scheelite-type VScO4
functional: r2SCAN
remark: without LO-TO splitting
highest Γ-point phonon frequency: 839 cm^-1
experiment: highest zone-centre phonon = 826.1 cm⁻¹ (powder, Raman)

Sr2Co(BO3)2 (C2/m)
functional: PBEsol+U
remark: without LO-TO splitting
highest Γ-point phonon frequency: 1240 cm^-1

TaCu2TlS4 (Ama2)
functional: r2SCAN
remark: has imaginary modes; without LO-TO splitting
highest Γ-point phonon frequency: 432 cm^-1

WMnSr2O6 (C2/m)
functional: r²SCAN+U
remark: has imaginary modes; without LO-TO splitting
highest Γ-point phonon frequency: 822 cm^-1
experiment: WMnSr2O6 (P21/c): highest zone-centre phonon = 830 cm⁻¹ (powder, Raman)

FeZrSi (Pnma)
functional: r2SCAN
remark: without LO-TO splitting
highest Γ-point phonon frequency: 386 cm^-1

NiAg2BaF6 (P2_1/c)
functional: r²SCAN+U
remark: without LO-TO splitting
highest Γ-point phonon frequency: 445 cm^-1

KHC3O2 (P21/c)
functional: r2SCAN
remark: without LO-TO splitting
highest Γ-point phonon frequency: 3120 cm^-1

MgCd3O4 (P-43m)
functional: r2SCAN
remark: without LO-TO splitting
highest Γ-point phonon frequency: 504 cm^-1

C16H24AgKN4O12 (I4/m)
functional: r²SCAN+rVV10
remark: without LO-TO splitting
highest Γ-point phonon frequency: 3551 cm^-1

RuTeSe (P2_13)
functional: r2SCAN
remark: without LO-TO splitting
highest Γ-point phonon frequency: 253 cm^-1

CrBa3N3 (P6_3/m)
functional: r2SCAN
remark: without LO-TO splitting
highest Γ-point phonon frequency: 844 cm^-1

CoAl2F9 (C2/m)
functional: r²SCAN+U
remark: has imaginary modes; without LO-TO splitting
highest Γ-point phonon frequency: 746 cm^-1

Ga2Sr5N4 (Cmce)
functional: r2SCAN
remark: without LO-TO splitting
highest Γ-point phonon frequency: 531 cm^-1

NiSrF6 (R-3m)
functional: r²SCAN+U
remark: has imaginary modes; without LO-TO splitting
highest Γ-point phonon frequency: 638 cm^-1

PdY2BaO5 (P4/mbm)
functional: r2SCAN
remark: without LO-TO splitting
highest Γ-point phonon frequency: 712 cm^-1

MgTa2N4 (Cmcm)
functional: r2SCAN
remark: without LO-TO splitting
highest Γ-point phonon frequency: 869 cm^-1

BaBiO5As (P-1)
functional: r2SCAN
remark: without LO-TO splitting
highest Γ-point phonon frequency: 848 cm^-1

IrP3O9 (P-1)
functional: r2SCAN
remark: without LO-TO splitting
highest Γ-point phonon frequency: 1284 cm^-1

full-Heusler SnCo2Sc
functional: r2SCAN
remark: without LO-TO splitting
highest Γ-point phonon frequency: 277 cm^-1

MnCuSbS4 (Imma)
functional: r2SCAN
remark: without LO-TO splitting
highest Γ-point phonon frequency: 339 cm^-1

melilite-type ZnCa2Ge2O7
functional: r2SCAN
remark: has imaginary modes; without LO-TO splitting
highest Γ-point phonon frequency: 858 cm^-1

KCuC2 (P42/mmc)
functional: r2SCAN
remark: without LO-TO splitting
highest Γ-point phonon frequency: 2001 cm^-1
experiment: highest zone-centre phonon = 1959 cm⁻¹ (powder, Raman)

GdV(PO4)2 (C2)
functional: r²SCAN+U
remark: without LO-TO splitting
highest Γ-point phonon frequency: 1153 cm^-1

CoSb2O3Br2 (P-1)
functional: r²SCAN+U+rVV10
remark: without LO-TO splitting
highest Γ-point phonon frequency: 674 cm^-1

RhKCs2F6 (Fm-3m)
functional: r2SCAN
remark: without LO-TO splitting
highest Γ-point phonon frequency: 536 cm^-1

Ta2Co2O7 (C2/m)
functional: r²SCAN+U
remark: has imaginary modes; without LO-TO splitting
highest Γ-point phonon frequency: 945 cm^-1

Li4Be3As3O12Cl (P-43n)
functional: r2SCAN
remark: without LO-TO splitting
highest Γ-point phonon frequency: 937 cm^-1

C8H6N6NiZn (C2/c)
functional: r²SCAN+rVV10
remark: without LO-TO splitting
highest Γ-point phonon frequency: 3119 cm^-1

Sn2P2Se6 (Pc)
functional: r²SCAN+rVV10
remark: without LO-TO splitting
highest Γ-point phonon frequency: 470 cm^-1

RbVCl3 (P63/mmc)
functional: r²SCAN+U+rVV10
remark: without LO-TO splitting
highest Γ-point phonon frequency: 321 cm^-1

SnAlBrCl4 (C2/m)
functional: r²SCAN+rVV10
remark: has imaginary modes; without LO-TO splitting
highest Γ-point phonon frequency: 507 cm^-1

V2HfF8 (C2/m)
functional: r²SCAN+U
remark: without LO-TO splitting
highest Γ-point phonon frequency: 629 cm^-1